Computed values

- Nb4CN3 (space group Pm): r2SCAN cell length a 5.350 Å, unit-cell edge length b 3.088 Å, c lattice constant 6.050 Å, theoretical density 7.391 g cm⁻³, average nearest-neighbour interatomic distance 2.054 Å, conventional unit cell angle β 106.9 °
- ZnHgSe2 (space group Cm), +2% uniaxial strain along [001]: r2SCAN cell length a 15.47 Å, unit-cell edge length b 4.122 Å, c lattice constant 7.415 Å, theoretical density 6.738 g cm⁻³, average nearest-neighbour interatomic distance 2.518 Å, minimum first-shell coordination distance d_min of Se 2.454 Å
- Al4 As3 In2 P3 (space group #156), +1% biaxial strain in the (0001) plane: HSE06 cell length a 4.082 Å, c lattice constant 19.75 Å, theoretical density 3.818 g cm⁻³, average nearest-neighbour interatomic distance 2.441 Å, minimum first-shell coordination distance d_min of Al 2.359 Å, distance from Al to its farthest first-shell neighbor 2.486 Å
- B20 manganese monogermanide, at 15 GPa: r2SCAN cell length a 4.619 Å, theoretical density 8.601 g cm⁻³, average nearest-neighbour interatomic distance 2.362 Å, minimum first-shell coordination distance d_min of Ge 2.362 Å, distance from Ge to its farthest first-shell neighbor 2.858 Å, ΔV/V0 -10.92 %; vs expt.: MnGe (cubic B20, P213) at ambient pressure: a = 4.78 Å (1.8 K, neutron powder diffraction)